Simulation summary

According to HSE06, In3Al2P4Sb (space group Imm2) (+0.8% uniaxial strain along [100]) has a calculated smallest direct gap of 1.367 eV, an energy relative to the unstrained cell of 0.503 meV/atom and a uniaxial stress, positive in tension of 0.799 GPa.
At the HSE06 level, SrZn2N2 (space group P-3m1) shows a calculated smallest direct gap of 1.626 eV. In experiments on it, the band gap is 1.6 eV (powder).
According to HISS+SOC, Sn₆S₂SeTe₃ (space group C2/m, #12) (remark: doubtful: the gap is so narrow that the bands may be crossed or inverted) has a calculated smallest direct gap of 0.110 eV.
According to PBEsol+D3(BJ), RbNaS (space group P4/nmm, #129) (under uniaxial strain of +1% in the [001] direction, other dimensions fixed) has a calculated smallest direct gap of 2.632 eV.
According to revPBE0, AlSb (space group F-43m) (-3% uniaxial strain along [111]) has a calculated smallest direct gap of 2.776 eV. Experiment gives unstrained AlSb (F-43m) a smallest direct gap of 2.22 eV (300 K, optical).
At the HSE06 level, InAl₃P₃Sb (space group Pmm2, #25) (biaxial ε∥ = -3%, (001) plane) shows a calculated smallest direct gap of 1.540 eV, an energy relative to the unstrained cell of 16.14 meV/atom and a mean in-plane stress, positive in tension of -3.745 GPa.
According to rSCAN, H₃F₂ (space group P1, #1) (at p = 3 GPa) has a calculated smallest direct gap of 9.392 eV.
According to GW (G0W0 from r2SCAN), BaCu₂HfS₄ (space group I222, #23) has a calculated smallest direct gap of 2.493 eV.
According to r²SCAN, CaLa2O4 (space group Fd-3m) has a calculated smallest direct gap of 4.404 eV.
At the evGW0@r2SCAN level, Ag2PbCdCl6 (space group R3) shows a calculated smallest direct gap of 4.957 eV.
According to B1WC, thortveitite (Sc₂Si₂O₇) (space group C2/m, #12) has a calculated smallest direct gap of 6.307 eV.
According to GGA-PBEsol, Rb₂PtSe₂ (space group Immm, #71) ((100) biaxial strain, ε∥ = +3.6%, ε⊥ = 0) has a calculated smallest direct gap of 1.493 eV.
According to TASK, NaInSe₂ (space group C2, #5) has a calculated smallest direct gap of 2.425 eV.
At the PBE0 level, MoCl₆ (space group P3̄1m, #162) shows a calculated smallest direct gap of 2.797 eV.
At the HSE06 level, LiAlS2 (space group P3m1) shows a calculated smallest direct gap of 4.342 eV and a hole mass (harmonic mean over directions) of 0.741 m_e.
At the r2SCAN50 level, LiYNiSi (space group F4̄3m, #216) shows a calculated smallest direct gap of 3.248 eV.